DFT results

rhombohedral Zr2Nb2WC5 in R-3m by PET-OMat-S (machine-learned potential) => volume 11.8 Å³ per atom
rhombohedral Co2Cu3Al2 in R3m, -0.5% biaxial strain in the (0001) plane by PET-OMat-S (machine-learned potential) => volume 12.3 Å³ per atom
cubic rubidium fluoride (RbF) in F-43m by PBEsol => volume 29.3 Å³ per atom; vs experiment: RbF (Fm-3m): volume = 22.43 Å³/atom (diffraction)
rhombohedral InGaSe3 in R32 by r2SCAN+SOC => volume 23.7 Å³ per atom
Bi3AlO6 in R3, +3% biaxial strain in the (0001) plane by PET-OMAD-S+D3(BJ) (machine-learned potential) => volume 13.7 Å³ per atom
orthorhombic W3Ag2 in Fmmm, +2.4% biaxial strain in the (100) plane by EAM (force field) => volume 17.3 Å³ per atom
orthorhombic MnNiGe in Pnma by PBE => volume 13.1 Å³ per atom
cubic TiAg in Pm-3m by PBE => volume 17.7 Å³ per atom; vs experiment: TiAg (P4/mmm): volume = 17.17 Å³/atom (diffraction)
hexagonal CoBC in P-6m2, at 1.5 GPa by PBEsol => volume 7.5 Å³ per atom
zinc-blende FeN in F-43m, +1.6% uniaxial strain along [110] by PET-OMat-S (machine-learned potential) => volume 9.5 Å³ per atom; vs experiment: unstrained FeN (F-43m): volume = 9.99 Å³/atom (diffraction)
tetragonal MoZrCN in P4/mmm by PBE => volume 11.3 Å³ per atom
cubic calcium zirconate by TPSS => volume 14.1 Å³ per atom; vs experiment: volume = 12.99 Å³/atom (diffraction)
tetragonal Fe3Ni2 in P4/mmm by PBE => volume 11.4 Å³ per atom
monoclinic HfGeSi2O8 in Pm by r2SCAN+D3(BJ)-ATM => volume 9.3 Å³ per atom
PtAl2 in P4/mmm by PW91 => volume 17.9 Å³ per atom; vs experiment: PtAl2 (Fm-3m): volume = 17.20 Å³/atom (diffraction)
orthorhombic MnCoAs in Pnma by PBE => volume 12.9 Å³ per atom